DFT results

Task: estimate the DFT-PBEsol result for BaAgTeF (P4/nmm, #129).
Answer: formation energy per atom -2.00 eV/atom

Task: estimate the DFT-PBEsol result for In3AsSb2 (I-4m2, #119) ((100)-plane biaxial strain: +0.75%).
Answer: V/N 32.8 Å3/atom

Task: estimate the revPBE result for CeZn5 (P6/mmm, #191).
Answer: magnetization M 0.12 μB/atom

Task: estimate the DFT (LDA) result for Li2NbOF5 (P3_1, #144).
Answer: conduction-band effective mass 8.32 m_0

Q: What does WC give for NbMo3S8 (P-6m2, #187) (remark: doubtful: it includes the strain energy of another functional's geometry)?
A: The formation energy per atom is -1.09 eV/atom.

Q: What does DFT-PBEsol give for epsilon-FeSi?
A: The V/N is 10.7 Å3/atom.

Task: estimate the r2SCAN+rVV10 result for an isolated sheet of GeSb2Te4 (remark: doubtful: it includes the strain energy of another functional's geometry).
Answer: formation energy per atom -0.05 eV/atom

Task: estimate the DFT-PBEsol result for In2AlGaO6 (R3, #146) (at a pressure of 9 GPa).
Answer: hole effective mass (harmonic mean over directions) 1.647 m_0

Q: What does rigid-ion Morse (force field) give for MgZn3O4 (Cm, #8) ((100)-plane biaxial strain: -1.5%)?
A: The V/N is 11.6 Å3/atom.

Q: What does RPBE give for HfZrTi2O8 (C222, #21)?
A: The computed Eg^dir is 2.300 eV.

Q: What does PET-OMat-S (machine-learned potential) give for CdAs2O6 (P-31m, #162)?
A: The V/N is 11.6 Å3/atom.
Experiment gives it a volume of 10.91 Å³/atom (293 K, diffraction).

Q: What does DFT-PBE give for MnFePtCo (Pmmm, #47) ((100)-plane biaxial strain: -1%)?
A: The electronic density of states near the Fermi level (within about 0.4 eV) is 1.205 states/eV per atom, the max. atomic spin moment ms is 2.951 Bohr magnetons, the E_strain is 2.099 meV/atom and the avg. in-plane stress (+ = tension) is -2.535 GPa.